{"formula": "Ag2S", "sg": "Pn-3m", "xc": "GGA-PBEsol", "V/N [Å3/atom]": 25.3, "experiment": "Ag2S (P21/c): volume 18.93 Å³/atom (diffraction)"}
{"formula": "Al₂PSb", "sg": "R3m, rhombohedral", "xc": "PET-OMAD-S (machine-learned potential)", "V/N [Å3/atom]": 24.5}
{"formula": "BeHf", "sg": "Cmmm, orthorhombic", "xc": "LDA", "remark": "doubtful: it includes the strain energy of another functional's geometry", "enthalpy of mixing ΔH_mix with respect to pure P63/mmc beryllium and P63/mmc hafnium [meV per atom]": -138.2}
{"formula": "L10 CuNi", "xc": "GGA-PBEsol", "c-axis resistivity scaling figure of merit (ρ0λ) [10⁻¹⁶ Ω m²]": 8.604}